Calculated properties

PBEsol predicts that KAgC2N2 in R-3m has a single-crystal elastic constant C44 of 0.39 GPa and a median ħω of optical transitions of 8.333 eV. HSEsol predicts that MnAgIn₂Te₄ in I4̄2m (+1.5% biaxial strain in the (001) plane) has a maximum local spin moment of 4.404 μB. PBEsol gives Ag3Co5 in Pmm2 a ΔE_f of 0.39 eV/atom. MS2 gives Pt in R3̄m (+1% biaxial strain in the (0001) plane) an electronic DOS in a window of about ±0.2 eV centered on the Fermi energy of 1.866 states/eV per atom and a Fermi velocity averaged over the Fermi surface of 3.407 10⁵ m/s. PET-OMat-S (machine-learned potential) predicts that alpha-Ta₂C has a cell volume per atom of 13.9 Å³/atom. Experimentally, it has a volume of 13.77 Å³/atom (293 K, diffraction). HSE06 predicts that Mn₂RuGaN in P4/mmm has a magnetic moment of 1.28 μB/atom. r2SCAN predicts that Mg₃Y₂Lu₂Co₂ in C2/m (C2/m order with 75% unlike pairs) has an electronic DOS in a window of about ±0.4 eV centered on the Fermi energy of 0.816 states/eV per atom and a relative energy E_rel (reference: P2/m ordering) of -7.663 meV per atom. LDA gives Mn3CoPtNi in P4mm a magnetic moment of 2.19 μB/atom. N12 predicts that In₄BNP₄ in R3m (-2.4% uniaxial strain along [0001]) has a cell volume per atom of 20.0 Å³/atom. PBEsol predicts that In2AlN3 in Cm has a calculated minimum direct band gap of 0.583 eV. PET-OMat-S (machine-learned potential) predicts that NiPd₅Si₃ in I4̄m2 has a ΔE_f of -0.58 eV/atom. r2SCAN+D4 predicts that C6H2B2Cl2S4 in P-1 (remark: doubtful) has an electron effective mass m* of 1.87 m0.